Compound  Space group  observed  Method  Remark  Formation enthalpy [eV per atom]
theta-CFe3  -  formation enthalpy = 5 kcal/mol, or 0.0542 eV/atom (298 K)  optB88-vdW  -  0.04
Na2Ti6O13  C2/m  formation enthalpy = -6320 kJ/mol (powder, 298.15 K, hydrofluoric acid solution calorimetry)  HSE06  -  -3.04
CrO6Sc3  #148  -  RPBE  -  -2.99
Cu2ZnGeSe4  I-4  -  HSE06+D3  -  -0.45
rock-salt AgF  #225  formation enthalpy = -48.5 kcal/mol, or -1.05 eV/atom (NaCl type, 298 K)  PBE+D3  -  -0.87
CrO4Sr  #14  formation enthalpy = -1435 kJ/mol (monoclinic)  HSEsol  -  -2.29
Ca2MgSi2O7  P-421m  formation enthalpy = -3864.8 kJ/mol (akermanite, 298.15 K)  PBEsol  -  -3.03
zincospiroffite (O8Te3Zn2)  -  formation enthalpy = -1722 kJ/mol (powder, 298.15 K, acid-solution calorimetry in 5 N HCl)  revPBE+D3  -  -1.09
β-pyrochlore KO6Os2  -  -  BEEF-vdW  -  -1.18
Ag7AsS6  P213  formation enthalpy = -201.9 kJ/mol (powder, 298 K, EMF with solid electrolyte)  BLYP  it relaxed far from the starting structure  -0.11
Cu2MnAl Heusler alloy  Fm-3m  -  r2SCAN+D3  -  -0.22
chalcopyrite As2CdGe  #122  formation enthalpy = -0.168 eV/atom  vdW-DF-cx  -  -0.04
permingeatite (Cu3SbSe4)  -  formation enthalpy = -178.6 kJ/mol, or -0.2314 eV/atom (powder, 298 K, EMF)  rev-vdW-DF2  -  -0.16
Cs4Ge(P2Se6)2  Pca21  -  r2SCAN+D3  -  -0.69
NaO6Si2V  #15  -  vdW-DF2  -  -2.76
defect chalcopyrite HgGa2Se4  I-4  -  OFR2  -  -0.54